First-principles data

r2SCAN meta-GGA gives B1 CsCl a theoretical Eg of 5.5 eV. As measured, CsCl (Pm-3m) has a band gap of 8.0 eV.
PET-OMAD-S (machine-learned potential) gives TiAlN [No. 119] an enthalpy of formation of -0.9 eV/atom.
PET-OMat-S (machine-learned potential) gives Ru3Rh [P-6m2] a B0 of 282 GPa.
GGA-PBEsol gives Ga3P2Sb [P3m1] a mass per unit volume of 4.774 g cm⁻³, a mean nearest-neighbour distance of 2.396 Å, a lattice parameter a of 4.002 Å, a c-axis lattice parameter of 9.849 Å and an average of the 4 shortest interatomic distances from the Sb site of 2.567 Å.
GGA-PBE gives BeZnSeTe [No. 156] (biaxially strained by -1.5% in the (0001) plane, cell otherwise fixed) a theoretical smallest valence-to-conduction band gap at the same k-point of 1.510 eV.
GGA-PBE predicts that α-Hf has a volume per atom of 23 Å^3/atom. As measured, Hf (P63/mmc) has a volume of 22.35 Å³/atom (diffraction).
GGA-PBEsol predicts that NbCu₂Al [No. 225] has a volume per atom of 14 Å^3/atom.
r2SCAN meta-GGA predicts that LaAg₃B₂ [No. 191] has a volume per atom of 16 Å^3/atom.
r2SCAN meta-GGA gives TaNbMo [No. 156] (remark: doubtful) an average Fermi velocity of 5.042 10⁵ m/s.
GGA-PBEsol gives ordered Sc₀.₅Ga₀.₅N [No. 156] (under 5 GPa) a relative change in volume ΔV/V0 of -3.000 %.
GGA-PBEsol predicts that WVC₂ [No. 164] has a Debye temperature (elastic) of 693.9 K.
GGA-PBEsol predicts that PbF2 [Fm-3m] (at 15 GPa) has a B0 of 143 GPa. In the lab, PbF2 (Fm-3m) at ambient pressure shows a bulk modulus of 63 GPa (at 296 K, from adiabatic elastic data).
PET-OMAD-S (machine-learned potential) gives TiAl [P-3m1] a G_VRH of 57.05 GPa, a modulus of elasticity (Hill average) of 141.6 GPa, a single-crystal elastic constant C11 of 161.9 GPa, a single-crystal elastic constant C12 of 62.00 GPa, a single-crystal elastic constant C13 of 40.85 GPa and a single-crystal elastic constant C33 of 208.8 GPa. Measurements on TiAl (P4/mmm) find a Young's modulus of 176 GPa (polycrystal, 298 K, stoichiometric binary). Measurements on TiAl (γ, P4/mmm) find a shear modulus of 70.1 GPa.
GGA-PBEsol predicts that rock-salt CaTe [Fm-3m] (at 1.5 GPa) has a reciprocal of the direction-averaged inverse hole effective mass of 0.294 m_0, a G_VRH of 27.57 GPa, a modulus of elasticity (Hill average) of 69.12 GPa, a single-crystal elastic constant C11 of 110.1 GPa and a single-crystal elastic constant C12 of 15.00 GPa.
GGA-PBE predicts that HfMoSi [No. 156] has a DOS near EF (about ±0.2 eV) of 0.519 states/eV per atom and an average Fermi velocity of 4.185 10⁵ m/s.
SevenNet-0 (machine-learned potential) predicts that BeF₂ [No. 225] has a relative energy vs. the P3121 polymorph of 964.3 meV per atom.